{"formula": "CsTlO2", "sg": "R-3m", "case": "biaxially strained by -0.75% in the (0001) plane", "xc": "r2SCAN+D3(BJ)-ATM", "average volume per atom [Å^3/atom]": 18.0}
{"formula": "K2HgTe", "sg": "Fm-3m", "xc": "DSH", "computed Eg (direct) [eV]": 2.651}
{"formula": "ordered Sn0.6Ge0.2Si0.2", "sg": "R3m", "case": "applied [1-100]–[0001] shear of +3.6%", "xc": "BLYP", "computed bandgap energy [eV]": 0.00}
{"formula": "SrMgAg2Zn2", "sg": "P-3m1", "xc": "HSE06", "lowest q = 0 optical phonon frequency ν_opt (minus sign if imaginary) [1/cm]": 57.21}
{"formula": "monoclinic HfO2", "case": "biaxially strained by +2% in the (010) plane", "xc": "HSE06", "computed bandgap energy [eV]": 5.78, "measured": "unstrained HfO2 (monoclinic, P21/c): band gap 5.8 eV"}
{"formula": "SrRhSi", "sg": "P4/nmm", "xc": "r2SCAN+SOC", "density of electronic states g(E) within roughly 0.2 eV on either side of the Fermi level [states/eV per atom]": 0.472}
{"formula": "B1 SrO", "case": "+1.5% uniaxial strain parallel to [001]", "xc": "SCAN", "average volume per atom [Å^3/atom]": 17.3, "measured": "unstrained SrO (Fm-3m): volume 17.19 Å³/atom (298 K, diffraction)"}
{"formula": "open-framework Si (Si24)", "sg": "Cmcm", "case": "+1.6% uniaxial strain along [010]", "xc": "GFN1-xTB (tight binding)", "computed Eg (direct) [eV]": 0.576, "measured": "unstrained Si (Cmcm): smallest direct gap 1.39 eV (powder, optical absorption edge)"}
{"formula": "CaRuRhAs2", "sg": "I-4m2", "xc": "PBEsol", "density of electronic states g(E) within roughly 0.2 eV on either side of the Fermi level [states/eV per atom]": 0.398, "VRH shear modulus G [GPa]": 50.69, "aggregate Young's modulus Y (VRH) [GPa]": 130.3, "elastic constant C11 [GPa]": 210.1, "elastic constant C12 [GPa]": 99.14, "elastic constant C13 [GPa]": 66.56}
{"formula": "ordered Sn0.2Ge0.8Se0.8Te0.2", "sg": "R3m", "case": "biaxially strained by -1.5% in the (0001) plane", "xc": "HSE06", "average volume per atom [Å^3/atom]": 24.9}
{"formula": "GeBiTe2Se", "sg": "C2", "case": "biaxially strained by +1% in the (001) plane", "xc": "PET-OMat-S+D3(BJ) (machine-learned potential)", "remark": "without LO-TO splitting", "highest-frequency Γ mode without LO–TO splitting [1/cm]": 286}
{"formula": "low-pressure Mg3BN3", "case": "biaxially strained by -3% in the (0001) plane", "xc": "HSE06", "a-axis lattice constant [Å]": 3.424, "length of lattice vector c [Å]": 16.26, "mass per unit volume [g/cm^3]": 2.529, "avg. NN distance rNN [Å]": 1.725, "minimum first-shell coordination distance d_min of B [Å]": 1.334, "longest B–X distance (X = first-shell neighbor) [Å]": 1.334, "measured": "Mg3BN3 (hexagonal, Mg3BN3(I), low-pressure phase, P63/mmc): density 2.4 g/cm³ (calculated from lattice parameters); unstrained Mg3BN3 (P63/mmc): a = 3.545, c = 16.035 Å (diffraction)"}
{"formula": "MnCo4", "sg": "I4/m", "xc": "LDA", "remark": "doubtful", "computed bandgap energy [eV]": 0.00}
{"formula": "HgSnCl6", "sg": "R-3", "xc": "B1WC", "computed bandgap energy [eV]": 2.59}
{"formula": "V4Mo3", "sg": "R-3m", "xc": "PBEsol", "elastic constant C33 [GPa]": 304.8, "elastic constant C44 [GPa]": 95.27, "Voigt-Reuss-Hill Poisson ratio ν_VRH": 0.366, "longitudinal sound speed in the polycrystalline material [km/s]": 6.218, "polycrystalline transverse sound velocity [km/s]": 2.860, "Debye temperature ΘD from the average sound velocity [K]": 399.4}
{"formula": "Mg2LiNi", "sg": "P4/mmm", "case": "at the lattice parameters of Mg2PdNi", "xc": "HSE06", "computed bandgap energy [eV]": 0.00}